Q: What does evGW0@r2SCAN give for Cu2GaAlTe4 (No. 42)?
A: The calculated band gap is 0.92 eV.
Measurements on Cu2GaAlTe4 (alloy, I-42d) find a band gap of 1.42 eV (nanostructure).

Q: What does r2SCAN+rVV10 give for a Pt dopant on a Ni site in L12 Ni3Si (1 out of 24)?
A: The density of states within about 0.4 eV of the Fermi level is 0.588 states/eV per atom.

Q: What does GGA-PBEsol give for ScTaO4 (Pmn21)?
A: The mean electron mass is 0.88 m_e.

Task: estimate the GGA-PBEsol result for ReWCr10 (No. 2).
Answer: bulk modulus 293 GPa

Q: What does optPBE-vdW give for a neutral As interstitial in In2Al3PAs4 (No. 119) (30-atom supercell, referenced to the pure elements) (remark: doubtful: it includes the strain energy of another functional's geometry)?
A: The defect formation energy is 3.22 eV.

Task: estimate the GGA-PBEsol result for Y2Pt2Sn (No. 127).
Answer: elastic constant C33 149.3 GPa, elastic constant C44 52.11 GPa, Poisson's ratio (Hill average) 0.335, longitudinal speed of sound in a polycrystal 3.979 km/s, transverse speed of sound in a polycrystal 1.985 km/s and elastic Debye temperature 239.0 K

Q: What does r2SCAN+D3(BJ)+SOC give for A15 V3Sb?
A: The density of states within about 0.4 eV of the Fermi level is 0.689 states/eV per atom.

Q: What does rVV10 give for Cl substituting for S (next to 2 Hf and 1 Zr) in HfZr2S3Te3 (P1) (1 in 12)?
A: The density of states within about 0.4 eV of the Fermi level is 0.268 states/eV per atom.

Q: What does HSE06 hybrid DFT give for a neutral Y vacancy in YNi2Zn3 (No. 191) (36-atom supercell, referenced to the pure elements) (remark: doubtful: it includes the strain energy of another functional's geometry)?
A: The defect formation energy is 4.09 eV.

Task: estimate the r2SCAN meta-GGA result for a Ga dopant on an Al site (site 9 of 9) in PtAgCuAl9 (No. 99) (1 out of 36).
Answer: lattice constant a 2.812 Å, lattice constant c 23.35 Å, mean distance from the doped site to its 12 nearest neighbours 2.848 Å and change in volume per atom 0.020 %

Task: estimate the LDA+U+SOC result for CsNiI3 (No. 194) (remark: not the ground state).
Answer: net moment 0.40 μB/atom

Task: estimate the OFR2 result for a neutral Mo vacancy in Ta4NbMoC3 (No. 156) (periodic cell with 36 atoms).
Answer: density of states within about 0.4 eV of the Fermi level 0.388 states/eV per atom

Q: What does HSE06 hybrid DFT give for NaTiIrSn (F-43m)?
A: The median energy of the optical transitions is 3.938 eV.

Q: What does GGA-PBEsol give for a neutral Se vacancy (site 2 of 2) in Ag2NiCr2Se6 (No. 12) (33-atom supercell, referenced to the pure elements)?
A: The defect formation energy is 1.41 eV.

Task: estimate the GGA-PBEsol result for Ta2W (001) (No. 139) (film thickness 4.9 Å) (remark: doubtful).
Answer: density of states within about 0.2 eV of the Fermi level 0.749 states/eV per atom

Q: What does MACE-MPA-0 (machine-learned potential) give for a Zn dopant on an In site (site 7 of 8) in In8Te3Se3S2 (No. 6) (1 out of 16) (remark: doubtful: it includes the strain energy of another functional's geometry)?
A: The substitution energy is 0.42 eV.